DFT results

- RuIn3 (space group P42/mnm): r2SCAN ΔHf -0.24 eV/atom
- Hf2Os4SnGe (space group R-3m): r2SCAN ΔHf -0.32 eV/atom
- La2Ti4O11 (space group R3c): r2SCAN ΔHf -3.46 eV/atom
- In2Sb2Te5 (space group R-3m): r²SCAN+rVV10 ΔHf -0.27 eV/atom
- Sr4HgMn2O9 (space group P321): r²SCAN+U ΔHf -2.45 eV/atom
- SrCdO2 (space group Fd-3m): r2SCAN ΔHf -2.10 eV/atom
- HfSi (space group F-43m): HSE06 ΔHf 0.51 eV/atom [expt.: HfSi (Pnma): formation enthalpy -34 kcal/mol (298 K, listed as formation energy)]
- MgCu2Ge (space group Cmcm): r2SCAN ΔHf -0.13 eV/atom
- CuSi2 (space group Fm-3m), spin polarisation off: r2SCAN ΔHf 0.25 eV/atom
- Y3Ag3Sb4 (space group I-43d): r²SCAN+rVV10 ΔHf -0.73 eV/atom
- CuNi6O12 (space group C2/m): r2SCAN ΔHf -0.89 eV/atom
- Re2GaAlSi2 (space group P4mm): HSEsol ΔHf -0.56 eV/atom
- Ti3Sn2O8 (space group R-3m): r2SCAN ΔHf -2.67 eV/atom
- Mg2Al3Si5 (space group Pm): r2SCAN ΔHf 0.07 eV/atom
- MgBe4S5 (space group I-4): r²SCAN+rVV10 ΔHf -1.28 eV/atom
- low-temperature phase MnBi: r2SCAN ΔHf -0.04 eV/atom [expt.: formation enthalpy -19.7 kJ/mol, or -0.102 eV per atom]
- ZnCN2 (space group I-42d): r2SCAN ΔHf -0.15 eV/atom
- β-Ga2Se3 (space group Cc): HSE06 ΔHf -0.70 eV/atom [expt.: Ga2Se3 (phase not stated): formation enthalpy -406 kJ/mol (298 K, emf cell)]
- CdZn3Te4 (space group I-42m): r2SCAN ΔHf -0.56 eV/atom
- YTiRuO6 (space group P21/c): r2SCAN ΔHf -2.66 eV/atom
- Ba4Tc6O19 (space group I23): r2SCAN ΔHf -2.12 eV/atom
- Hf3MoAl2 (space group P-3m1): r2SCAN ΔHf -0.37 eV/atom
- SrMg30NiO32 (space group P4/mmm): r²SCAN+U ΔHf -2.95 eV/atom
- Rb3O (space group P63/mcm): r²SCAN+rVV10 ΔHf -0.83 eV/atom